Calculated properties

| Formula | Space group | System | measured | Theory | Remark | Result |
|---|---|---|---|---|---|---|
| ZrTiC2 | Pmmn | (010) surface, 7.2 Å film | - | DFT (PBEsol) | - | work function 3.95 eV |
| Ta3Nb3PN5 | C2, monoclinic | - | - | DFT (PBEsol) | - | volume 11.5 Å³ per atom |
| Cd2Zn8TeS5Se4 | Pm | - | - | DFT (PBEsol) | doubtful: it includes the strain energy of another functional's geometry | ΔE_f -0.62 eV atom⁻¹ |
| Hf2ZrS6 | C2/m | sheet, 1 layer | - | PET-OMat-S+D3(BJ) (machine-learned potential) | - | energy of cleavage 0.41 J/m^2 |
| schafarzikite-type zinc antimonite | - | point defect Sn_Sb, 1 out of 8 | - | DFT (PBEsol) | - | lattice parameter c 6.089 Å; mean dopant-site bond length (CN = 3) 2.050 Å; relative change in volume per atom -0.748 % |
| molybdenum digermanide(001) slab | Pnma, orthorhombic | thickness t = 8.5 Å | - | DFT (PBE) | - | work function 4.06 eV |
| In2Al3As4Sb | Cm | - | - | PET-OMAD-S (machine-learned potential) | - | ΔE_f -0.27 eV atom⁻¹ |
| CuNbO3(11-20) slab | R-3c, rhombohedral | thickness t = 7.7 Å | - | DFT (PBE) | - | electron affinity 4.68 eV |
| carbon | - | point defect B_C in a sheet, 1 out of 32 | - | DFT-LDA | doubtful | total spin moment m_s of the cell 0.348 μ_B; largest local magnetic moment (spin contribution) 0.009 μ_B |
| Hf3WO8(010) slab | Cmmm, orthorhombic | thickness t = 10.4 Å | - | DFT (PBE) | - | DOS within ~0.2 eV of E_F 0.468 states/eV per atom |
| alpha-GeSe | Pnma | sheet, 4 layers | - | rev-vdW-DF2 | - | energy of cleavage 0.50 J/m^2 |
| HfSnSe4 | P2/m, monoclinic | free-standing 2D crystal, 2-layer-thick film | - | PBE+D3(BJ) | - | energy of cleavage 0.39 J/m^2 |
| WTiO4(100) slab | I-4m2, tetragonal | thickness t = 7.9 Å | - | PBEsol+U | doubtful | DOS within ~0.2 eV of E_F 0.142 states/eV per atom |
| θ-Al2Cu(101) slab | I4/mcm, tetragonal | thickness t = 5.6 Å | - | optB88-vdW | - | E_surf 1.08 J/m^2 |
| monoclinic gallium sesquioxide(100) slab | - | thickness t = 11.9 Å | - | DFT-LDA | - | E_vac − E_VBM 7.39 eV |
| orthorhombic dicalcium stannide(001) slab | - | thickness t = 19.2 Å | bulk Ca2Sn (Pnma): band gap = 0.9 eV (298 K, from conductivity slope or optical absorption edge, not stated which) | r2SCAN meta-GGA | - | theoretical energy band gap 0.00 eV |
| Sn2SiGeO8 | Immm | - | - | DFT (PBEsol) | - | electron effective mass m* 0.23 m_e |
| NbMoN2 | P-6m2, hexagonal | - | - | PET-MAD-S 1.6 (machine-learned potential) | - | B_0 265 GPa |
| gallium monophosphide(110) slab | - | thickness t = 11.7 Å | ionisation energy = 6.01 eV ((110) face) | DFT-LDA | - | E_vac − E_VBM 5.42 eV |
| Ga2AlAs2Sb(010) slab | Cm, monoclinic | thickness t = 8.4 Å | - | DFT (PBE) | - | E_vac − E_VBM 4.93 eV |
| TiCrN2(110) slab | P4/mmm, tetragonal | thickness t = 4.2 Å | - | r2SCAN meta-GGA | - | net magnetization 0.76 μ_B/atom |
| In4TeSe2S | Cm | sheet, 1 layer | - | PBE+D3(BJ) | - | energy of cleavage 0.30 J/m^2 |
| Sn3Ge4Si3 | Cm, monoclinic | - | - | DFT-LDA | - | volume 24.3 Å³ per atom |
| NbSiC2 | P3m1 | (11-20) surface, 4.8 Å film | - | DFT (PBE) | - | E_surf 1.78 J/m^2 |
| TaTi3Si4 | Pmmm, orthorhombic | point defect V_Si⁰ (site 1 of 2), calculated in a cell of 32 atoms | - | DFT (PBEsol) | - | average displacement of first-nearest-neighbor atoms away from the defect site -0.029 Å; maximum host-atom displacement 0.116 Å |
| IrSbS(100) slab | Pmn21, orthorhombic | thickness t = 5.8 Å | - | HSE06 hybrid DFT | doubtful: the step to a band edge, which was taken from another method's bands, may not hold here | theoretical energy band gap 0.00 eV |
| HfSn2GeO8 | Cmm2, orthorhombic | point defect H_i⁰, 24-atom supercell, elemental reference states | - | RPBE | - | energy of formation 0.48 eV |
| magnesium metasilicate | Pnma, orthorhombic | - | volume = 8.14 Å³/atom (298 K, diffraction) | rigid-ion Morse (force field) | - | volume 8.7 Å³ per atom |
| Zn3HgS4 | P-43m | - | - | DFT (PBEsol) | - | ΔE_mix vs. F-43m HgS and F-43m ZnS 16.88 meV/atom |
| CsRbSnCl6 | F-43m, cubic | - | - | MACE-MPA-0 (machine-learned potential) | - | volume 33.2 Å³ per atom |
| ZrTiSi4 | F222, orthorhombic | point defect C_i⁰, 36-atom supercell, elemental reference states | - | RPBE | doubtful: it includes the strain energy of another functional's geometry | energy of formation 1.72 eV |
| AlInO3 | R3c, rhombohedral | - | - | DFT (PBE) | - | Hill-averaged shear modulus G_H 94.39 GPa; Young's modulus (Voigt–Reuss–Hill average) 238.4 GPa; stiffness matrix element C11 351.5 GPa; stiffness matrix element C12 142.8 GPa; stiffness matrix element C13 81.35 GPa |